Computed values

When BeSnP2 (P-4m2, No. 115) is calculated with HSE06, the calculated min. direct gap is 2.03 eV.

When NaCoMnGeO6 (P312) is calculated with HSE06, the calculated min. direct gap is 4.07 eV.

When BaNiO3 (Pnma) is calculated with HSE06, the calculated min. direct gap is 3.41 eV, the ρ is 6.10 g cm⁻³ and the energy relative to competing phases is -12 meV/atom.

We ran HSE06 on CaB3O5(OH) (Pna21) and found that its calculated min. direct gap is 7.60 eV.

When GaAl2GeO5N (Cm) is calculated with HSE06, the calculated min. direct gap is 4.20 eV, the calculated band-gap energy (incl. SOC) is 3.83 eV, the ρ is 4.91 g cm⁻³ and the energy relative to competing phases is 70 meV/atom.

We ran r²SCANh on LiNbWO6 (P1, No. 1) and found that its calculated min. direct gap is 4.97 eV, its calculated band-gap energy (incl. SOC) is 4.92 eV, its ρ is 5.55 g cm⁻³ and its energy relative to competing phases is 80 meV/atom.

We ran HSE06 on ZnV4Se8 (F-43m, No. 216) and found that its calculated min. direct gap is 1.19 eV.

In experiments on BeGeN2 (Pmc21), the band gap is 4.9 eV (powder, diffuse reflectance). When BeGeN2 (Pmc2_1, No. 26) is calculated with r2SCAN, the calculated min. direct gap is 3.91 eV.